Simulation summary

Compound & Space group & Theory & Remark & Result & experiment \\
\hline
SrMgZn2F8 & Cmmm & B1WC & - & theoretical band gap 6.71 eV & - \\
ordered Mg0.2Cd0.8S0.4Se0.6 & R3m & r²SCAN+rVV10 & - & volume 26.5 Å³ per atom & - \\
YCuSnSe2S & Cc & BEEF-vdW & - & electron effective mass 0.58 electron masses & - \\
LiSnAs & P3m1 & vdW-DF-C09 & - & volume 23.8 Å³ per atom & - \\
MoSi2-type Zr2Pd & I4/mmm & DFT-PBEsol & - & volume 19.4 Å³ per atom & volume 19.87 Å³/atom (diffraction) \\
MnCoNi10 & C2/m & DFT (LDA) & - & theoretical band gap 0.00 eV & - \\
Re9CN2 & P-62m & vdW-DF3-opt2 & - & density of states within about 0.4 eV of the Fermi level 0.446 states/eV per atom; energy of mixing from Re3N and Re3C in the P-6m2 structure -4.619 meV/atom & - \\
CaZnAsF & P4/nmm & DFT-PBEsol & doubtful & hole mass (harmonic mean over directions) 0.344 m_e & - \\